Calculated properties

Pb₂FeNbO₆ (Pmm2, no. 25), ferromagnetic (001) planes stacked antiferromagnetically by LAK → largest local magnetic moment (spin contribution) 4.115 μ_B [experiment: PbFe0.5Nb0.5O3 (alloy, rhombohedral perovskite, R3): ordered moment = 2.55 μB (polycrystal, for Fe, 4.2 K, neutron diffraction)]
LiF₂H (R3̄m, no. 166), biaxial ε∥ = +1%, (0001) plane by PBE+D3(BJ) → average volume per atom 9 Å^3/atom
AlGa₂Sb₃ (Imm2, no. 44), under an applied pressure of 8 GPa by PET-OMat-S (machine-learned potential) → average volume per atom 26 Å^3/atom
BVO₄ (I4̄, no. 82) by hybrid DFT (HSE06) → computed Eg (direct) 4.399 eV
Na₂Ba₂H₃F₃ (P4̄m2, no. 115), under an applied pressure of 3 GPa by PBE+D3(BJ) → computed band gap 3.6 eV
LiCSe₂ (P2₁/c, no. 14) by LAK → electron effective mass m* 0.75 m₀
NbVO₅ (Pmn2₁, no. 31), under uniaxial strain of -3% in the [010] direction by DFT (r2SCAN) → cell length a 3.713 Å, b lattice parameter 3.885 Å, c lattice constant 12.44 Å, density ρ 4.143 g/cc, mean nearest-neighbour distance 1.773 Å, minimum first-shell distance around Nb 1.790 Å
AlInN₂ (R3̄m, no. 166), under uniaxial strain of +2.25% in the [0001] direction by DFT (LDA) → ⟨ε⊥⟩ -0.359 %
Zr₄Co₄Sb₃As (P4̄3m, no. 215) by DFT (r2SCAN) → computed Eg (direct) 1.427 eV
ZnTeO4 (F-43m) by DFT (PBEsol) (remark: doubtful) → directionally averaged hole effective mass (harmonic mean) 3.323 m₀
Al (Im3̄m, no. 229) by DFT (PBEsol) → density of states within about 0.2 eV of the Fermi energy 0.418 states/eV per atom, ΔE relative to P63/mmc 84.13 meV per atom
rock-salt MgS by HSE06@PBE → computed band gap 3.9 eV
VOF (P2₁/c, no. 14) by DFT (LDA) → E_form -2.7 eV atom⁻¹
CaMgGe (F4̄3m, no. 216), biaxial ε∥ = -3%, (111) plane by DFT (PBEsol) → cell length a 6.635 Å, density ρ 3.123 g/cc, mean nearest-neighbour distance 2.835 Å, minimum first-shell distance around Mg 2.822 Å, longest center-to-vertex distance in the Mg coordination polyhedron 3.021 Å, strain perpendicular to the (111) plane 2.426 %
Ti₂Sn₂S₇Se, 2D sheet, uniaxial Δa/a0 = +0.8%, with a the shortest lattice vector by DFT (PBEsol) → lateral strain ε_lat (in-plane) -0.294 %
SbB₃N₄ (P6̄m2, no. 187) by PET-OMat-S (machine-learned potential) (remark: doubtful: it includes the strain energy of another functional's geometry) → E_form 1.1 eV atom⁻¹
PbCl₂, 2D sheet by DFT (r2SCAN) → CBM depth below vacuum 4.1 eV
Pb3ZrTi2O9 (Cmm2) by PET-OMAD-S (machine-learned potential) (remark: doubtful: it relaxed to a cell whose proportions differ from the given one's by over 8%) → average volume per atom 13 Å^3/atom
zinc-blende InP, under uniaxial strain of -0.75% in the [110] direction by GLLB-SC → electron effective mass m* 0.08 m₀ [experiment: unstrained InP (zincblende, F-43m): electron mass = 0.08 m_e (298 K)]
Pb5SSe4 (I4/mmm), -2.25% biaxial strain in the (110) plane, other dimensions held by MACE-MPA-0 (machine-learned potential) → strain energy per atom 12.01 meV per atom, ⟨σ∥⟩ (tension positive) -3.095 GPa
Li₂AuSn (F4̄3m, no. 216), biaxial ε∥ = +1.2%, (111) plane by rev-vdW-DF2 → average volume per atom 18 Å^3/atom [experiment: unstrained Li2AuSn (F-43m): volume = 16.68 Å³/atom (diffraction)]
CaF2-type NiSi₂, +2.4% uniaxial deformation along [001], cell otherwise fixed by DFT (LDA) → density of states within about 0.2 eV of the Fermi energy 0.309 states/eV per atom, average electron speed at the Fermi level 7.032 10⁵ m/s
NaLaW2Se8 (I-4) by DFT (PBE) → directionally averaged hole effective mass (harmonic mean) 0.978 m₀
Hf₃ZrSe₈ (C2/m, no. 12), biaxial ε∥ = -1%, (100) plane by hybrid DFT (HSE06) → computed Eg (direct) 1.134 eV